formula & symmetry & system & observed & functional & remark & result \\
\hline
half-Heusler RuTeZr & - & (111)-oriented surface & - & r²SCAN & may be polar & specific surface energy 1.59 J/m2 \\
rhombohedral AsHgP & #160 & - & - & an optimally tuned hybrid (PBE-based, with a spin-orbit correction) & - & computed optimally tuned hybrid-functional separation between the lowest direct gap and the fundamental gap 0.62 eV \\
trigonal CaMg2N2 (calcium magnesium nitride) & #164 & temperature: 300, grain: 20 & - & r²SCAN & - & lattice thermal conductivity along the most conductive direction at room temperature (BTE, r2SCAN) 16.74 W/(m K); r2SCAN-BTE orientationally averaged lattice thermal conductivity at room temperature in the isotopically pure limit 16.03 W/(m K); fractional four-phonon contribution to the inverse lifetime of heat-carrying phonons at room temperature from Boltzmann transport theory at the r2SCAN level 6.2 %; phonon mean free path at 50% cumulative lattice thermal conductivity at room temperature (BTE, r2SCAN) 27.2 nm; κ_L along a at room temperature (BTE, r2SCAN) 16.74 W/(m K); lattice thermal conductivity along the b axis at room temperature (BTE, r2SCAN) 16.74 W/(m K) \\
tetragonal CaSnTe2 & #123 & - & - & HSE06 & - & computed lowest direct bandgap 0.50 eV; bandgap calculated with spin–orbit coupling (SOC) 0.25 eV \\
monoclinic CrF4V & #12 & - & - & r2SCAN+U & the magnetic order is undecided & largest atomic magnetic moment 3.13 μB; J_s 1.07 T; min(E_non-FM) − E_FM 0.0 meV per magnetic atom \\
monoclinic Cs2Ge3Hf3O16RbSb & #9 & (10-1)-oriented surface & - & r²SCAN & - & specific surface energy 0.79 J/m2 \\
rhombohedral Ba5In2Se6 & #166 & - & - & r²SCAN & - & atomic volume 34.9 A^3/atom \\
tetragonal MgSb2O6 (magnesium antimonate) & #136 & - & optical gap 4.3 eV (powder, optical) & r²SCAN & - & computed bandgap energy 2.12 eV \\
tetragonal GaGe4ReRu2 & #118 & - & - & r²SCAN & - & formation energy -0.22 eV per atom \\
tetragonal C2HfTaW3 & #107 & - & - & r²SCAN & - & shear modulus G 142 GPa; elastic modulus (E) 365 GPa \\
cubic Ba2O6SbZn & #225 & - & - & r2SCAN+rVV10 & - & atomic volume 13.6 A^3/atom \\
HfTi2B6 & R-3m & compare: mixture & - & BEEF-vdW against the same mixture relaxed again & - & E(compound) − E(competing-phase mixture) in BEEF-vdW 26 meV per atom \\
orthorhombic Ba3N2O5Ta2 & #36 & - & - & r2SCANh & - & ε(0) 35.4 \\
monoclinic Be2GeO4 & #7 & - & - & r²SCAN & - & formation energy -2.42 eV per atom \\
cubic Ac2O7Sn2 & #227 & - & - & r2SCAN, without spin-orbit coupling, at 300 K & - & conduction-band density of states effective mass 0.30 mₑ; m*_DOS,h 4.94 mₑ \\
rhombohedral BiSe2Si & #166 & - & - & r2SCAN+rVV10 & - & transport spin polarisation P_t (negative for minority spin) 0.00 %; rms group velocity of electrons at the Fermi energy 8.33 10⁵ m/s; smallest principal value of the plasma frequency tensor 4.23 eV; resistivity–mean free path product 18.2 10⁻¹⁶ Ω m²; ρλ figure of merit along the optimum axis 16.1 10⁻¹⁶ Ω m²; ρλ along the worst axis 24.5 10⁻¹⁶ Ω m² \\
trigonal S4SiSrZn & #144 & - & - & r2SCAN+rVV10 & without LO-TO splitting & highest-frequency Γ mode without LO–TO splitting 551 cm⁻¹ \\
CuTe & Fm-3m & - & - & G0W0@r2SCAN & - & τ_e at 2 eV (G₀W₀) 14.2 fs; inelastic mean free path (IMFP) of 2 eV electrons from G₀W₀ 15.7 nm; inelastic mean free path (IMFP) of 5 eV electrons from G₀W₀ 3.1 nm; G0W0 hole lifetime at 2 eV 5.6 fs; hot-hole inelastic mean free path λ_h at 2 eV from one-shot GW 2.6 nm \\
tetragonal Ga2GeN4Zn & #121 & - & - & r²SCAN & - & ρ 6.10 g/cm3; energy relative to competing phases 6 meV per atom; cohesive energy 4.26 eV per atom \\
hexagonal ordered Cs1.5K0.5HfO3 & #193 & - & - & DD-r2SCANH with spin-orbit coupling & - & computed bandgap energy 5.49 eV \\
rhombohedral AlB6O18Sr6Y & #148 & - & - & r²SCAN & - & m_h* along the lightest direction 13.93 mₑ; highest hole effective mass in any crystal direction 21.52 mₑ; m*_DOS,h 20.00 mₑ; separation ΔE between the top valence band and the next lower band at the hole band edge 0.11 eV; smallest separation ΔE_min to the next band for near-edge hole states 0.00 eV; energy separation between the VBM and the opposite-spin valence band edge 0.00 eV \\
Mg2RhSi2 & C2/m & - & - & r²SCAN & - & compression modulus 102 GPa \\
rhombohedral GeSb2Te & #160 & - & - & r²SCAN & - & ρ 5.78 g/cm3; energy relative to competing phases 37 meV per atom; cohesive energy 2.82 eV per atom \\
orthorhombic O26SbTa3Zr8 & #30 & (101)-oriented surface & - & r²SCAN & - & specific surface energy 1.73 J/m2 \\
triclinic ordered Sr0.75Ca0.25B2O4 & #2 & - & - & r²SCAN & - & atomic volume 11.1 A^3/atom \\
monoclinic As2Se2Te & #12 & - & As2Se2Te (amorphous): optical gap 1.0 eV (298 K, glass; edge at 15% transmission, 0.178 cm thick (absorption about 8 cm-1), optical transmission) & HSE06 & - & computed bandgap energy 1.00 eV \\
hexagonal SrTe (strontium monotelluride) & #194 & - & - & r²SCAN & - & shear modulus G 21 GPa; elastic modulus (E) 53 GPa \\
Hf2TiSiO8 & I-4 & - & - & r²SCAN & - & net magnetic moment μ 0.00 μ_B/atom \\
Al4Si & I4/m & - & - & G0W0@r2SCAN & - & τ_e at 2 eV (G₀W₀) 13.8 fs; inelastic mean free path (IMFP) of 2 eV electrons from G₀W₀ 19.4 nm; inelastic mean free path (IMFP) of 5 eV electrons from G₀W₀ 4.0 nm; G0W0 hole lifetime at 2 eV 10.1 fs; hot-hole inelastic mean free path λ_h at 2 eV from one-shot GW 12.3 nm \\
Sr3LuBi3 & P213 & temperature: 600, bands: hse06, carriers: electrons, doping: 19 & - & perturbation theory (r2SCAN) & - & ε_inf specified in the AMSET settings 13.1 \\
orthorhombic Al2BCoO6 & #62 & - & - & r2SCAN+U & - & atomic volume 8.6 A^3/atom \\
rhombohedral CaN2W & #160 & - & - & HSE06 & - & computed lowest direct bandgap 1.90 eV \\